Simulation summary

Calculations on CaMn<sub>3</sub>Cu<sub>2</sub> (P6/mmm) with r²SCAN yield an atomic volume of 17.2 Å³/atom.
Calculations on HgNbSe<sub>3</sub> (P1) with r2SCAN+rVV10 yield an atomic volume of 25.5 Å³/atom.
Calculations on ScNb<sub>2</sub>C<sub>2</sub> (R-3m) with GGA-PBEsol yield an atomic volume of 13.2 Å³/atom.
With r²SCAN, we obtain for Y2Ti2Si3 (P21/m) an atomic volume of 20.2 Å³/atom.
Calculations on Mn<sub>2</sub>CuGa (P4/mmm) with r²SCAN yield an atomic volume of 13.7 Å³/atom.
With r²SCAN, we obtain for Mg2Sb2O7 (Fd-3m) (no spin) an atomic volume of 11.6 Å³/atom.
With r²SCAN, we obtain for Ca<sub>2</sub>Ag<sub>2</sub>SiO<sub>5</sub> (P2<sub>1</sub>/m) an atomic volume of 16.8 Å³/atom.
With r²SCAN, we obtain for Ca<sub>3</sub>IrO<sub>5</sub> (Pnma) an atomic volume of 13.3 Å³/atom.
Calculations on CsVWO<sub>6</sub> (Cc) with HSE yield an atomic volume of 14.7 Å³/atom.
With r²SCAN, we obtain for Ba<sub>2</sub>SrFeN<sub>3</sub> (C2/m) an atomic volume of 18.6 Å³/atom.
With r2SCAN+U, we obtain for HfMoO<sub>4</sub> (I4<sub>1</sub>/a) an atomic volume of 10.5 Å³/atom.
With r2SCAN+rVV10, we obtain for Mg<sub>2</sub>Cr<sub>2</sub>S<sub>5</sub> (Pmc2<sub>1</sub>) an atomic volume of 18.2 Å³/atom.
Calculations on Cu<sub>2</sub>SnPS<sub>4</sub>F (P2<sub>1</sub>) with r2SCAN+rVV10 yield an atomic volume of 18.7 Å³/atom.
With r2SCAN+rVV10, we obtain for SrHfS<sub>4</sub> (P2<sub>1</sub>) an atomic volume of 20.8 Å³/atom.
Calculations on Mg<sub>3</sub>TaO<sub>5</sub> (P2<sub>1</sub>/m) with r²SCAN yield an atomic volume of 10.3 Å³/atom.
Calculations on ZrSnW<sub>2</sub>N<sub>6</sub> (P1) with r2SCAN+rVV10 yield an atomic volume of 11.8 Å³/atom.
Calculations on Si<sub>4</sub>CN<sub>4</sub> (P2<sub>1</sub>) with r²SCAN yield an atomic volume of 10.6 Å³/atom.
With r²SCAN, we obtain for Ru<sub>4</sub>B (P6<sub>3</sub>/mmc) an atomic volume of 12.2 Å³/atom.
Calculations on Sr3NiO4 (Pmn21) with r2SCAN+U yield an atomic volume of 15.3 Å³/atom.
Calculations on Mn2Ni2SbTe (F-43m) with r²SCAN yield an atomic volume of 17.4 Å³/atom.
Calculations on GeTeSe (P3m1) with r2SCAN+rVV10 yield an atomic volume of 25.5 Å³/atom.
With r²SCAN, we obtain for Rb<sub>2</sub>NiSe<sub>3</sub> (P2<sub>1</sub>/m) an atomic volume of 29.8 Å³/atom.
Calculations on LaVAl<sub>2</sub> (R-3m) with r²SCAN yield an atomic volume of 23.9 Å³/atom.
Calculations on Ni<sub>3</sub>BiN (I4/mmm) with r2SCAN+rVV10 yield an atomic volume of 14.4 Å³/atom.
Calculations on LaCoSn (P63/mmc) with r²SCAN yield an atomic volume of 24.9 Å³/atom.
Calculations on ZrO<sub>2</sub> (C2/m) with r²SCAN yield an atomic volume of 15.6 Å³/atom. As measured, ZrO2 (P21/c) has a volume of 11.74 Å³/atom (diffraction).
With r²SCAN, we obtain for YTi<sub>4</sub>N<sub>5</sub> (P-1) an atomic volume of 10.4 Å³/atom.
Calculations on CuSn<sub>2</sub>Bi<sub>3</sub> (P3m1) with r2SCAN+rVV10 yield an atomic volume of 29.6 Å³/atom.
Calculations on BaB8 (P4/mmm) with r²SCAN yield an atomic volume of 11.3 Å³/atom.
Calculations on GaSi<sub>3</sub>N<sub>5</sub> (Pm) with r²SCAN yield an atomic volume of 10.6 Å³/atom.
With r²SCAN, we obtain for YInN2 (P3m1) an atomic volume of 15.3 Å³/atom.
With r²SCAN, we obtain for ZrTi2Ni3As (Pmmn) an atomic volume of 14.1 Å³/atom.